Simulation summary

Ga3In3Co4Mn2 (I4/mmm) / HSEsol / density of states within about 0.4 eV of the Fermi level: 0.362 states/eV per atom / spin polarisation near the Fermi level: -46.06 % / largest spin moment on one atom: 4.287 μB
WCaSe4 (I41/a) / PBEsol / hole mass (harmonic mean over directions): 0.871 m_e / shear modulus (Hill average): 9.85 GPa / Young's modulus (Hill average): 27.13 GPa / elastic constant C11: 62.51 GPa / elastic constant C12: 30.83 GPa / elastic constant C13: 29.14 GPa
Nb3WTa2 (Amm2) / LAK / theoretical band gap: 0.00 eV
CuPd2Hf (P4/mmm) / HSE06 (remark: doubtful: it includes the strain energy of another functional's geometry) / formation energy: -0.58 eV per atom
ordered CdS0.25Te0.75 (C2/m) / PBEsol / density of states within about 0.2 eV of the Fermi level: 0.350 states/eV per atom
tetragonal perovskite TiBaO3 / HISS / theoretical smallest direct gap: 4.586 eV; vs experiment: smallest direct gap 3.05 eV (298 K, optical absorption)
FeCo4Ge3 (P4/mmm) / PBEsol+DMFT / largest lasting moment of a d shell in the paramagnet: 2.551 μB / largest instantaneous moment of a d shell: 2.760 μB
TaScBa2O6 (P4/mmm) / HSE06 (remark: without LO-TO splitting) / highest zone-center phonon: 802 cm⁻¹
AlZnAuSc (F-43m) / r2SCAN / lowest optical phonon at the zone centre (negative if imaginary): 104.1 cm⁻¹
AlGaSc3N5 (R3m), [0001] axis strained uniaxially by +3% / r2SCAN / volume: 13.2 Å³ per atom
NbMoVC3 (Imm2) / PET-OMat-S (machine-learned potential) / lowest optical phonon at the zone centre (negative if imaginary): 21.52 cm⁻¹
AlGa2BN4 (P-42m) / LDA / electron effective mass: 0.30 electron masses
tetragonal SrCsCl3 / HSE06 / volume: 36.1 Å³ per atom
ordered Ta0.5Nb0.5 (Cmme) / PBEsol+DMFT / largest lasting moment of a d shell in the paramagnet: 0.145 μB / largest instantaneous moment of a d shell: 1.742 μB / mass enhancement of the quasiparticles: 1.064
CdZn4Te4S (I-4) / r2SCAN / volume: 27.6 Å³ per atom
AuAg2Ti (Fmmm) / r2SCAN / density of states within about 0.4 eV of the Fermi level: 0.648 states/eV per atom / spin polarisation near the Fermi level: 44.17 % / highest zone-centre vibration of the computed cell: 212.9 cm⁻¹ / largest spin moment on one atom: 1.083 μB
ScGaLi2O4 (P2/m) / LDA / theoretical band gap: 3.78 eV
EuGe2-type BaSi2 / PBEsol / volume: 24.4 Å³ per atom; vs experiment: volume 25.20 Å³/atom (diffraction)
PtTa2Ti (Ama2) / HSE06 / density of states within about 0.2 eV of the Fermi level: 0.358 states/eV per atom
ordered Mn2Ga0.5Al0.5 (Cmmm), -3.6% equibiaxial strain in (001) / PBEsol / density of states within about 0.2 eV of the Fermi level: 0.903 states/eV per atom / energy relative to the unstrained cell: 46.45 meV/atom / mean in-plane stress, positive in tension: -19.98 GPa
SnZnAg2S3Se (Cm) / HSE06 / formation energy: -0.48 eV per atom
Al2BP3 (P3m1), [0001] axis strained uniaxially by +3% / r2SCAN / lattice constant a: 3.631 Å / lattice constant c: 9.397 Å / density: 2.441 g/cm³ / mean distance to the nearest neighbour: 2.187 Å / shortest distance from B to its first shell of neighbours: 2.003 Å / longest distance from B to its first shell of neighbours: 2.194 Å
Rb4H3Cl (Pm-3m) / evGW0@r²SCAN / theoretical band gap: 5.80 eV
ordered Mg0.5Zn0.5O (Pmmn) / PBEsol / lowest optical phonon at the zone centre (negative if imaginary): 132.2 cm⁻¹ / mean lattice thermal conductivity at 300 K: 11.83 W/(m K) / mean lattice thermal conductivity at 300 K with a single isotope of each element: 12.01 W/(m K)
Ga2Mg2O5 (R3m) / r2SCAN (remark: doubtful) / hole mass (harmonic mean over directions): 2.950 m_e
Cd3Hg2STe4 (Imm2) / PET-OMAD-S (machine-learned potential) / formation energy: -0.31 eV per atom
CuRbCs4O2Te (P4/mmm) / SevenNet-0 (machine-learned potential) (remark: without LO-TO splitting) / highest zone-center phonon: 611 cm⁻¹
Nb2P3 (P-6m2) / r2SCAN / density of states within about 0.2 eV of the Fermi level: 0.712 states/eV per atom / Drude plasma energy (mean over directions): 3.032 eV / Drude plasma energy (in the basal plane): 3.213 eV / Drude plasma energy (along c): 2.633 eV / resistivity times mean free path, ρλ (mean over directions): 17.89 10⁻¹⁶ Ω m² / resistivity times mean free path, ρλ (in the basal plane): 15.93 10⁻¹⁶ Ω m²
2H-CdI2 (P-3m1) / OFR2 / theoretical band gap: 2.49 eV; vs experiment: band gap 3.48 eV (an indirect gap, at 77 K, by optical absorption, on a single crystal)
Al2B2SbAs3 (Cm) / PBEsol (remark: without LO-TO splitting) / highest zone-center phonon: 590 cm⁻¹
AgPt2V (P4/mmm) / r²SCAN+rVV10 / formation energy: -0.41 eV per atom
BaSr2Te3 (P-3m1) / r2SCAN / bulk modulus: 33 GPa